Benchmark for α-TcCl3

### Lattice constant a
| source | value | notes |
|---|---|---|
| r2SCAN+D3(BJ) | 10.16 Å | calculated |
| r2SCAN+rVV10 | 10.15 Å | calculated |
| lab | 10.104 Å | 140 K, diffraction |

### Lattice constant c
| source | value | notes |
|---|---|---|
| r2SCAN+D3(BJ) | 20.47 Å | calculated |
| lab | 20.12 Å | 140 K, diffraction |

### Volume
| source | value | notes |
|---|---|---|
| r2SCAN+rVV10 | 24.98 Å³/atom | calculated |
| lab | 24.70 Å³/atom | 140 K, diffraction |